crystal & space group & measured & functional & atomic volume [Å³/atom] \\
\hline
orthorhombic YB3O6 & Cccm, orthorhombic & - & r2SCAN+rVV10 & 9.7 \\
diopside-type MgCaGe2O6 & - & - & DFT (r2SCAN) & 11.9 \\
monoclinic AlBeCsTe3 & C2/c, monoclinic & - & r2SCAN+rVV10 & 33.1 \\
monoclinic Na7O6P & P21, monoclinic & - & DFT (r2SCAN) & 13.5 \\
tetragonal HgNa6Te3 & I4/mmm, tetragonal & - & r2SCAN+rVV10 & 29.8 \\
GeP3 & R-3m & volume 17.81 Å³/atom (diffraction) & r2SCAN+rVV10 & 17.8 \\
trigonal Ge3B7As3N7 & P3, trigonal & - & DFT (r2SCAN) & 14.7 \\
MgZn2Be2Te5 & C2 & - & DFT (r2SCAN) & 27.0 \\
CdIn2S4 & Fd-3m & volume 22.48 Å³/atom (diffraction) & DFT (r2SCAN) & 23.2 \\
Sc5O6 & C2/m & - & DFT (r2SCAN) & 11.6 \\
tetragonal Ga2Ir2NiGe2 & P4/mmm, tetragonal & - & DFT (r2SCAN) & 14.5 \\
cubic ZnPt & F-43m, cubic & ZnPt (P4/mmm): volume 14.40 Å³/atom (diffraction) & r2SCAN+rVV10 & 21.5 \\
tetragonal In4CsAs3S2 & P-4m2, tetragonal & - & r2SCAN+rVV10 & 28.8 \\
orthorhombic IrSi & - & volume 13.99 Å³/atom (diffraction) & DFT (r2SCAN) & 14.1 \\
orthorhombic NiSr2O3 & Immm, orthorhombic & - & r2SCAN+rVV10 & 13.9 \\
monoclinic ZrPbO3 & P21/c, monoclinic & ZrPbO3 (Pbam): volume 14.27 Å³/atom (100 K, diffraction) & DFT (r2SCAN) & 15.4 \\
tetragonal Sc27GeN24 & P4mm, tetragonal & - & DFT (r2SCAN) & 12.2 \\
rhombohedral Pd6Ba9O2 & R-3, rhombohedral & - & DFT (r2SCAN) & 30.9 \\
monoclinic InScNa2Se4 & P2/m, monoclinic & - & DFT (r2SCAN) & 23.5 \\
Ca2InNb3O10 & P21 & - & DFT (r2SCAN) & 14.2 \\
triclinic GaNi15CoLu4Ca6Si3 & P-1, triclinic & - & DFT (r2SCAN) & 15.1 \\
Ni2CuZn2Si & P4/mmm & - & DFT-PBEsol & 11.6 \\
Ru4Al3 & R-3 & - & DFT (r2SCAN) & 13.4 \\
monoclinic NbHf2LaN4 & P21/m, monoclinic & - & DFT (r2SCAN) & 12.7 \\